Hg<sub>4</sub>Se<sub>2</sub>Te<sub>3</sub>Zn (R3m, #160), -3% biaxial strain in the (11-20) plane / Stillinger-Weber (force field) / lowest optical phonon at the zone centre (negative if imaginary) 23.43 cm⁻¹
La2PtO2 (I4/mmm) / DFT-PBEsol / volume 19 Å³ per atom
AlGaP<sub>2</sub> (P-4m2, #115), +1% biaxial strain in the (001) plane / DFT-r2SCAN (remark: without LO-TO splitting) / top optical phonon 435 cm⁻¹
AlMg<sub>2</sub>NaTe<sub>4</sub> (I-42m, #121), on the lattice of Mg2AgAlTe4 / DFT-PBEsol (remark: without LO-TO splitting) / top optical phonon 332 cm⁻¹
BPd<sub>2</sub> (C2/m, #12) / DFT-r2SCAN / volume 12 Å³ per atom [measured: BPd2 (Pnnm): volume = 12.47 Å³/atom (diffraction)]
AgLu<sub>2</sub>Pd (P4/mmm, #123) / rVV10 / volume 22 Å³ per atom
Na<sub>2</sub>NbO<sub>4</sub>Rb (I-42m, #121) / DFT-r2SCAN / volume 17 Å³ per atom
HfN<sub>2</sub>Zr (Pmmn, #59) / PET-MAD-S 1.6 (machine-learned potential) / shear modulus (Hill average) 131.7 GPa / Young's modulus (Hill average) 328.1 GPa / Poisson's ratio (Hill average) 0.246 / longitudinal speed of sound in a polycrystal 6.136 km/s / transverse speed of sound in a polycrystal 3.562 km/s / elastic Debye temperature 515.3 K
Mo<sub>2</sub>S<sub>6</sub>Sn (P-3m1, #164) / PBEsol+SOC / density of states within about 0.2 eV of the Fermi level 0.274 states/eV per atom
GePTl (P3m1, #156) / DFT-r2SCAN / volume 26 Å³ per atom
Cs<sub>2</sub>F<sub>4</sub>InRb (P2/m, #10) / HSE12s (remark: doubtful) / hole mass (harmonic mean over directions) 1.750 m_e
CoNi<sub>5</sub> (P4/mmm, #123), -0.8% uniaxial strain along [110] / HSE03 / volume 11 Å³ per atom